Simulation summary

vdW-DF-cx predicts that TaNbO5 (No. 63) has an electron band mass of 0.38 m_e.
r2SCAN+rVV10 gives 2H-WS2 a C33 of 50.78 GPa, a C44 of 16.36 GPa and a Poisson's ratio νH in the Hill approximation of 0.216.
PW91 predicts that W3MoC4 (Amm2) (+2.25% uniaxial strain along [100], other dimensions held) has a DOS near EF (about ±0.2 eV) of 0.176 states/eV per atom.
GGA-PBEsol predicts that In2GaAlSb4 (No. 115) has a cell length a of 4.477 Å, a unit-cell edge length c of 12.64 Å, a crystal density of 5.331 g cm⁻³, a mean nearest-neighbour distance of 2.711 Å, a shortest In nearest-neighbour distance of 2.800 Å and a longest In bond length in the first coordination shell of 2.803 Å.
revPBE predicts that wurtzite MgTe (P63mc) (-1% biaxial strain in the (0001) plane) has a V/N of 35.2 Å3/atom. When unstrained MgTe (P63mc) is measured, the volume is 32.42 Å³/atom (diffraction).
GGA-PBE gives SrAgNiAs2 (No. 119) (+2% biaxial strain in the (001) plane) (remark: without LO-TO splitting) an ω_max(Γ) of 204 1/cm.
DFT-LDA gives Al2AsSb (No. 156) (+1% uniaxial strain along [1-100]) a hole effective mass (harmonic mean over directions) of 0.245 m_e, a strain energy of 0.693 meV/atom and a σ_uniaxial (tensile > 0) of 0.909 GPa.
PBE+D3(BJ) predicts that VTaSe4 (P-6m2) (-0.8% biaxial strain in the (0001) plane) has a V/N of 19.6 Å3/atom.
GGA-PBEsol predicts that vacancy-ordered double perovskite Rb2SnBr6 (No. 225) (on the lattice of K2SnBr6) has a mean nearest-neighbour distance of 2.859 Å and an average Rb-site bond length (12 nearest neighbors) of 3.722 Å.
HSE predicts that Sc7InN8 (No. 10) (at 12 GPa) has a calculated Eg (direct) of 1.358 eV.
SevenNet-l3i5+D3(BJ) (machine-learned potential) gives Ga3AlPAs3 (No. 8) (+2.4% biaxial strain in the (010) plane, other dimensions held) a strain energy of 12.54 meV/atom and an avg. in-plane stress (+ = tension) of 3.622 GPa.
DFT-LDA predicts that HgMgS2 (No. 186) has an enthalpy of formation of -0.90 eV per atom.
rev-vdW-DF2 predicts that TaMoSeSTe2 (No. 156) has an enthalpy of formation of -0.55 eV per atom.
DFT-LDA predicts that CrFeB8 (No. 10) (-1.2% biaxial strain in the (001) plane) (remark: doubtful: the average over energy may be far from the value at the Fermi level itself, and can even change the other way) has a DOS near EF (about ±0.2 eV) of 0.229 states/eV per atom.
GGA-PBE gives PbFCl (P63/mmc) (-0.5% uniaxial strain along [0001]) a lowest ω_opt(Γ) (< 0 if imaginary) of 27.31 1/cm, a mean clamped-ion dielectric constant of 4.549, a long-wavelength refractive index n∞ averaged over polarisation directions of 2.133 and a double refraction (ne − no) of -0.004. Experiment gives unstrained PbFCl (matlockite, P4/nmm) a refractive index of 2.1 (at 589 nm).
r²SCAN predicts that Rb2K4Mn2O5 (No. 136) has a max. atomic spin moment ms of 4.220 Bohr magnetons.